DFT results

scheelite-type SrWO4
functional: DD-r²SCANH+SOC
calculated Eg^dir: 7.553 eV

Sn2Ta3SbO12 (P1)
functional: HSE
hole effective mass mh* harmonically averaged over directions: 1.325 m_0
ΔE_mix vs. C2/c SnSb2O6 and C2/c SnTa2O6: -12.35 meV atom⁻¹

Sn3SSe5 (No. 156), on the lattice of Pt3SSe5
functional: r²SCAN+D3(BJ)
lowest zone-centre optic mode frequency (negative when imaginary): 45.77 1/cm

Pd10ZnIn (C2/m)
functional: GGA-PBEsol
bulk modulus B0: 188 GPa

HfZr3Sb2 (P1)
functional: r²SCAN
formation energy per atom: -0.69 eV per atom

Nb-Al compound Nb5Al (No. 65)
functional: HISS
calculated electronic band gap: 0.00 eV

wurtzite GaAs (No. 186)
functional: RPA@r²SCAN
formation energy per atom: -0.43 eV per atom
experimental value: GaAs (F-43m): formation enthalpy = -71 kJ/mol, or -0.368 eV/atom (298 K)

Au2Al2SSe3 (C2)
functional: GGA-PBEsol
average electron effective mass: 0.28 m_0

W-Mo compound W5Mo4 (No. 12)
functional: MACE-MPA-0 (machine-learned potential)
lowest zone-centre optic mode frequency (negative when imaginary): 91.49 1/cm

SnSiO4 (I41/a)
functional: r²SCAN
calculated electronic band gap: 2.87 eV

hafnium boride (Hf2B) (No. 166)
functional: r²SCAN
remark: without LO-TO splitting
highest Γ-point phonon frequency: 782 1/cm

Y-Au-Ag-In compound YAuAgIn (No. 216)
functional: revTPSS
formation energy per atom: -0.57 eV per atom

SnBi4S7 (P-3m1)
functional: PBE0
calculated Eg^dir: 1.691 eV

Ca2Zn2SiAl (No. 187)
functional: GGA-PBEsol
bulk modulus B0: 51 GPa

In3GaP3As (No. 38)
functional: HSE
calculated electronic band gap: 1.19 eV

niobium platinum silicide (NbPtSi2) (No. 129)
functional: PBEsol+SOC
DOS within ~0.2 eV of EF: 0.503 states/eV per atom

Ti4AuAsN2 (No. 187)
functional: LDA
volume: 12.5 Å^3/atom

Cs2SI3ClBr2 (No. 42)
functional: PET-MAD-S 1.6 (machine-learned potential)
transverse elastic wave velocity in the polycrystal: 1.139 km/s
elastic Debye temperature θD: 112.5 K

RuSF (No. 156)
functional: rVV10
DOS within ~0.2 eV of EF: 0.832 states/eV per atom
Fermi-surface average of vF: 1.416 10⁵ m/s
spin polarization P close to the Fermi level: -37.88 %
highest spin magnetic moment among all atomic sites: 0.361 μ_B

copper indium telluride (CuInTe2) (No. 31)
functional: GGA-PBEsol
Voigt–Reuss–Hill shear modulus: 18.02 GPa
Hill-averaged Young's modulus: 48.16 GPa
total energy with respect to the I-42d structure: 44.96 meV atom⁻¹
Poisson's ratio (Voigt–Reuss–Hill average): 0.336
polycrystalline longitudinal sound velocity: 3.471 km/s
transverse elastic wave velocity in the polycrystal: 1.724 km/s
experimental value: CuInTe2 (I-42d): longitudinal speed of sound = 3.52 km/s (at room temperature, by ultrasonic pulse-echo, on a polycrystal), transverse speed of sound = 1.85 km/s (at room temperature, by ultrasonic pulse-echo, on a polycrystal); CuInTe2 (chalcopyrite, I-42d): Young's modulus = 64 GPa (ultrasound); CuInTe2 (I-42d): Poisson's ratio = 0.313

BaLaAl2Ge2 (P-3m1)
functional: SCAN+rVV10
DOS within ~0.2 eV of EF: 0.401 states/eV per atom

barium strontium telluride (BaSrTe2) (No. 166)
functional: GGA-PBEsol
total energy with respect to the P4/mmm structure: -15.47 meV atom⁻¹

magnesium lanthanum titanium oxide (MgLa2TiO6) (No. 148)
functional: B3LYP
calculated Eg^dir: 5.262 eV

GeSn9 (No. 160), +3% biaxial strain in the (0001) plane, other dimensions held
functional: HSE
DOS within ~0.2 eV of EF: 0.051 states/eV per atom
E(ε) − E(0): 19.80 meV atom⁻¹
average in-plane normal stress (+ tensile, − compressive): 2.898 GPa